DFT results

formula; space group; case; measured; method; remark; result
Cr2RhN; R3m; (11-20) surface, 8.0 Å film; -; r2SCAN+rVV10; -; density of states within about 0.2 eV of the Fermi energy 0.979 states/eV per atom
tetragonal Ru2CuAl3; #123; (101) slab, d_slab = 11.4 Å; -; r2SCAN+SOC; -; WF 3.90 eV
triclinic In2CrMnO6; #1; P-on-O substitution (P_O) (site 4 of 6), 1 out of 18; -; MS-PBEl; -; "theoretical largest energy gap near the Fermi level 0.667 eV; theoretical energy gap between occupied and unoccupied states 0.667 eV"
ScSbSe2Te; Cm; sheet, 3 layers; -; rVV10; -; cleaving energy 0.41 J/m^2
monoclinic Mg3Ni4P4; #12; neutral Ni-on-Mg antisite (Ni_Mg) (6-fold site), supercell of 33 atoms; -; DFT-PBEsol; -; density of states within about 0.4 eV of the Fermi energy 0.437 states/eV per atom
hexagonal GdCuO2; #194; -; -; DFT-HSE06; -; "theoretical largest energy gap near the Fermi level 3.792 eV; theoretical energy gap between occupied and unoccupied states 3.792 eV; maximum site-projected spin moment 6.930 Bohr magnetons"
2H-niobium disulfide; -; Sr-on-Nb substitution (Sr_Nb), 1 out of 8; -; DFT (LDA); doubtful: the cells may differ in a second way, such as a distortion that only some of them made, so their differences needn't come from the stated change; density of states within about 0.4 eV of the Fermi energy 0.631 states/eV per atom
RuPS; P21/c; (100) surface, 5.3 Å film; -; rev-vdW-DF2; -; CBM depth below vacuum 5.13 eV
monoclinic Ga6PAs5; #5; -; -; DFT-r2SCAN; -; heat of formation -0.47 eV/atom
rhombohedral Pt3NiCuAl3; #146; neutral Pt-on-Al antisite (Pt_Al), 32-site supercell, all Δμ = 0 relative to the elemental phases; -; DFT-PBEsol; -; formation energy E_f 1.68 eV
orthorhombic ordered Zr0.5Ti2.5Co2Si3; #38; -; -; MACE-MPA-0 (machine-learned potential); -; volume 13.9 Å3/atom
Y2Sc2Ge2N; I4/mmm; neutral Y-on-Sc antisite, 35-atom cell; -; DFT-PBEsol; -; density of states within about 0.4 eV of the Fermi energy 0.609 states/eV per atom
cubic Pt3Bi2Se2; #199; Sn-on-Pt substitution (Sn_Pt), 1 out of 12; -; DFT-HSE06; doubtful: it includes the strain energy of another functional's geometry; substitution energy 1.81 eV
tetragonal Tl2MnCl2Br4; #139; (101) slab, d_slab = 17.1 Å; -; DFT-PBEsol; -; γ_surf 0.06 J/m^2
orthorhombic Hf3Zr2Mn; #65; (100) slab, d_slab = 9.7 Å; -; DFT-r2SCAN; -; "average nearest-neighbor distance 2.729 Å; z_max − z_min of the slab's atomic positions 7.921 Å; closest atom–atom distance 2.486 Å"
Ta2NbWC2; P3m1; -; -; vdW-DF3-opt2; -; density of states within about 0.2 eV of the Fermi energy 0.327 states/eV per atom
Sn3Se4; C2/m; (110) surface, 7.6 Å film; -; DFT (LDA); -; theoretical lowest direct bandgap 0.529 eV
rhombohedral NaLiTiTeO6; #146; -; -; PBEsol+DMFT; -; "largest persistent d-electron local moment in the paramagnet 0.000 Bohr magnetons; largest unscreened (instantaneous) d-shell local moment 1.156 Bohr magnetons"
AlB2-type yttrium disilicide; -; Sc-on-Y substitution (Sc_Y), 1 out of 8; -; SCAN; -; density of states within about 0.4 eV of the Fermi energy 0.513 states/eV per atom
Zn2TaN3; Cmc21; (100) surface, 9.7 Å film; -; MACE-MPA-0 (machine-learned potential); -; γ_surf 0.90 J/m^2
orthorhombic B4AlSb2PAs2; #44; -; -; DFT-PBEsol; -; heat of formation 0.14 eV/atom
monoclinic CaGa4O7; #15; -; -; PBEsol+D3(BJ); doubtful: it includes the strain energy of another functional's geometry; heat of formation -2.20 eV/atom
rhombohedral BaRh2In; #166; -; -; SevenNet-0 (machine-learned potential); -; volume 25.7 Å3/atom
orthorhombic TiRu3Al2; #65; (010) slab, d_slab = 19.0 Å; -; r2SCAN+rVV10; -; theoretical VBM–CBM gap 0.00 eV
tetragonal VGeSb; #129; (100) slab, d_slab = 5.4 Å; -; DFT (LDA); doubtful: it includes the strain energy of another functional's geometry; γ_surf 1.71 J/m^2
K2CdSiTe4; -; (100)-oriented film, ≈13-Å-thick layer with the outermost Te substituted by S, indices in the ordered crystal's lattice basis; -; DFT-PBEsol; -; CBM depth below vacuum 3.53 eV
tetragonal Hf5Zn; #123; neutral vacant Hf site (Vac_Hf) (site 2 of 3), supercell of 24 atoms; -; DFT-PBEsol; -; density of states within about 0.4 eV of the Fermi energy 1.118 states/eV per atom
hexagonal FrLuS2; #194; -; -; DFT-HSE06; -; volume 28.7 Å3/atom
SrCo2Ga2; I4/mmm; (100) surface, 4.1 Å film; -; DFT-r2SCAN; -; "average nearest-neighbor distance 2.468 Å; z_max − z_min of the slab's atomic positions 2.696 Å; closest atom–atom distance 2.326 Å"
Mg3AuAg2; P-3m1; neutral Ag-on-Au antisite, 36-atom cell; -; DFT-r2SCAN; doubtful; density of states within about 0.4 eV of the Fermi energy 0.254 states/eV per atom
wurtzite cadmium telluride; #186; Hg-on-Cd substitution (Hg_Cd), 1 out of 18; CdTe (wurtzite, P63mc): band gap = 1.53 eV (nanostructure, micro-photoluminescence); DFT-HSE06; -; "theoretical largest energy gap near the Fermi level 1.435 eV; theoretical energy gap between occupied and unoccupied states 1.435 eV"
tetragonal ordered Mg0.4Zn0.6S0.8Se0.2; #119; (100) slab, d_slab = 7.8 Å; -; DFT-HSE06; -; theoretical lowest direct bandgap 3.440 eV